DFT results

r2SCAN gives Au at the Pd position (next to 8 Fe and 4 Pd) in Mn3Fe2Pd2Ni3 (space group P4mm, no. 99) (12.5% Au-doped) a density of states within about 0.4 eV of the Fermi level of 0.543 states/eV per atom, a spin polarisation near the Fermi level of -49.33 %, a net spin moment of the cell of 83.82 μB and a largest spin moment on one atom of 3.956 μB.

PBEsol predicts that the (101) surface of Mn2FeB2 (space group P4/mbm) (6.4 Å film) has a mean distance to the nearest neighbour of 1.971 Å, a distance between the film's outermost nuclei of 5.862 Å and a shortest distance between two atoms of 1.780 Å.

HSE06 predicts that the (11-20) surface of Ta2NbWC2 (space group P3m1, no. 156) (6.2 Å thin film) has a work function of 3.51 eV.

In the lab, MnCo2Al (Fm-3m) shows a saturation moment per atom of 1.002 μB (polycrystal, 4.2 K, magnetisation at 70 kOe). PBEsol gives L21 MnCo2Al a magnetic moment of 1.00 μB/atom.

PET-OMat-S (machine-learned potential) gives K4Pd2H6BrCl (space group Imm2, no. 44) a bulk modulus of 11 GPa.

LMBJ predicts that neutral Ag on the Na site in NaAg3S2 (space group Fd-3m, no. 227) (24 atoms/cell) has a computed widest gap near the Fermi level of 1.430 eV and a computed gap between filled and empty levels of 1.430 eV.

PBEsol predicts that the (100) surface of TiV6Mn2 (space group C2/m, no. 12) (4.4 Å thin film) (remark: doubtful) has a surface energy of 3.30 J/m2.

HSE06 gives the (010) surface of Co2V2O7 (space group C2/m) (8.5 Å film) a surface energy of 0.47 J/m2.

r2SCAN+SOC predicts that the (100) surface of HfPt7 (space group I4/mmm, no. 139) (7.9 Å thin film) has a work function of 5.14 eV.

r2SCAN+SOC predicts that a neutral C interstitial defect in Ta2Mo (space group P-3m1, no. 164) (36 atoms/cell) has a density of states within about 0.4 eV of the Fermi level of 0.839 states/eV per atom.

PET-OMat-S (machine-learned potential) gives the (100) surface of ZrNi5B2 (space group Immm) (5.1 Å film) a surface energy of 2.34 J/m2.

In experiments on undoped InN (zincblende, F-43m), the band gap is 0.61 eV (direct). N12-SX predicts that P at the N position in zinc-blende InN (substituted fraction x = 1/16) has a computed widest gap near the Fermi level of 0.551 eV and a computed gap between filled and empty levels of 0.551 eV.